Ti$_2$Cl$_3$I$_3$ (Pm), +0.75% uniaxial strain along [010]
functional: vdW-DF-cx
cell volume per atom: 30.2 Å^3/atom

Ga2CGe (P63/mmc)
functional: PET-OMat-S (machine-learned potential)
remark: without LO-TO splitting
highest Γ-point phonon frequency: 387 1/cm

TeSO$_6$ (R-3)
functional: GW (G₀W₀@PBEsol)
calculated direct band gap: 2.836 eV

Y$_2$ScInN$_4$ (yttrium scandium indium nitride) (R3m), +1.2% biaxial strain in the (11-20) plane
functional: DFT (PBEsol)
calculated bandgap: 0.68 eV

Cu6SnSb (Pmm2), +1.5% uniaxial strain along [001]
functional: PBE+D3
calculated bandgap: 0.00 eV

Mg3ZnS4 (Pm-3m)
functional: DFT (LDA)
cell volume per atom: 16.5 Å^3/atom

Ti$_3$Mo$_3$C$_2$N$_4$ (P3m1)
functional: optB86b-vdW
ΔH$_f$: -0.93 eV per atom

TiTa2Nb2Ru5 (P4/mmm), at 2.5 GPa
functional: DFT (r2SCAN)
density of states within about 0.2 eV of the Fermi energy: 0.817 states/eV per atom

Bi-IV, -0.5% biaxial strain in the (001) plane
functional: PET-OMat-S (machine-learned potential)
energy difference ΔE with respect to the unstrained lattice: 0.288 meV per atom
mean in-plane stress σ$_∥$ (positive = tensile): -0.289 GPa

CdO (cadmium oxide), 2D sheet
functional: MACE-MPA-0 (machine-learned potential)
lowest optical phonon frequency at Γ (imaginary shown as negative): 72.24 1/cm

ReMoO$_6$ (rhenium molybdenum oxide) (P6/mmm)
functional: DFT (PBEsol)
cell volume per atom: 14.8 Å^3/atom

VFeO$_3$ (vanadium iron oxide) (R3), on the lattice of CrFeO3
functional: DFT (PBEsol)
net magnetic moment μ: 0.00 μB per atom
experiment: unstrained VFeO3 (phase not stated): saturation moment per atom = 0.03 μB (4.2 K, at 11 kG, weak net moment, vibrating coil magnetometer)

beta′-AgZn
functional: DFT (PBEsol)
C$_{44}$: 66.56 GPa
Poisson's ratio ν$_H$ in the Hill approximation: 0.399
experiment: C44 = 54.8 GPa (ultrasonic pulse-echo data of Matsuo 1980)

Mn$_3$S$_2$Se (I-4m2), -1.2% biaxial strain in the (001) plane
functional: DFT (PBE)
remark: not the ground state
strain perpendicular to the (001) plane: 1.657 %

K2PtC2 (P-3m1), +5.4% shear strain between [11-20] and [1-100]
functional: SCAN
energy difference ΔE with respect to the unstrained lattice: 2.485 meV per atom
shear stress component: 0.645 GPa

Nb3AsP2 (C2), +1.6% biaxial strain in the (001) plane
functional: PET-OMAD-S (machine-learned potential)
energy difference ΔE with respect to the unstrained lattice: 9.199 meV per atom
mean in-plane stress σ$_∥$ (positive = tensile): 5.517 GPa

MgFeO2 (Pmmm)
functional: DFT (PBE)
ΔH$_f$: -1.77 eV per atom

CuAu-ordered Ga$_2$AsSb, on the lattice of Ga2PSb
functional: PET-OMat-S (machine-learned potential)
C$_{44}$: 42.96 GPa

Cs$_2$Sn$_2$Cl$_3$Br$_3$ (Pmm2)
functional: DFT (r2SCAN)
directional harmonic mean hole mass ⟨1/m$_h$*⟩⁻¹: 0.131 m0

HfZrTi$_2$Si$_4$ (hafnium zirconium titanium silicide) (Pm), -0.5% biaxial strain in the (001) plane
functional: DFT (PBE)
density of states within about 0.2 eV of the Fermi energy: 0.298 states/eV per atom
energy difference ΔE with respect to the unstrained lattice: 0.732 meV per atom
mean in-plane stress σ$_∥$ (positive = tensile): -1.357 GPa

Y$_3$Sc$_2$InN$_6$ (yttrium scandium indium nitride) (Cm), -0.75% biaxial strain in the (010) plane
functional: DFT (LDA)
calculated direct band gap: 0.831 eV

Mn$_6$InGaC$_2$ (manganese indium gallium carbide) (P4/mmm), -1.5% biaxial strain in the (001) plane
functional: AM05
density of states within about 0.2 eV of the Fermi energy: 0.755 states/eV per atom
spin polarisation in the vicinity of the Fermi level: -39.41 %
largest local spin magnetic moment μ$_{spin}$: 2.547 Bohr magnetons

In$_4$PAs$_3$ (P-43m)
functional: DFT (r2SCAN)
ΔH$_f$: -0.38 eV per atom

CuPb$_4$Se$_4$S$_4$ (R3m), +1.2% biaxial strain in the (0001) plane
functional: DFT (PBE)
density of states within about 0.4 eV of the Fermi energy: 0.557 states/eV per atom
energy difference ΔE with respect to the unstrained lattice: 1.319 meV per atom
mean in-plane stress σ$_∥$ (positive = tensile): 0.689 GPa

PbSi3C4 (P3m1)
functional: DFT (LDA)
bulk elastic modulus: 192 GPa

wurtzite ZnSe (P63mc), +0.75% biaxial strain in the (0001) plane
functional: rSCAN
cell volume per atom: 22.8 Å^3/atom
experiment: unstrained ZnSe (P63mc): volume = 22.39 Å³/atom (diffraction)

SnBiSbTe$_4$ (I-4m2)
functional: DFT (LDA)
cell volume per atom: 33.2 Å^3/atom

SiC (R-3m), -1.6% uniaxial strain along [11-20]
functional: DFT (PBE)
cell volume per atom: 11.0 Å^3/atom
experiment: unstrained SiC (R3m): volume = 10.36 Å³/atom (diffraction)

NiAs-type ScTe (P63/mmc), started as NiAs type
functional: DFT (PBEsol)
cell volume per atom: 24.4 Å^3/atom

La$_2$ScAlO$_6$ (lanthanum scandium aluminum oxide) (P4/mmm)
functional: MACE-MPA-0 (machine-learned potential)
remark: without LO-TO splitting
highest Γ-point phonon frequency: 711 1/cm

GaAl6N7 (R3m), +1% biaxial strain in the (0001) plane
functional: SevenNet-l3i5+D3(BJ) (machine-learned potential)
energy difference ΔE with respect to the unstrained lattice: 3.144 meV per atom
mean in-plane stress σ$_∥$ (positive = tensile): 4.676 GPa

Sn$_2$CO$_2$ (I-4m2), at 1.5 GPa
functional: DFT (PBEsol)
cell volume per atom: 14.0 Å^3/atom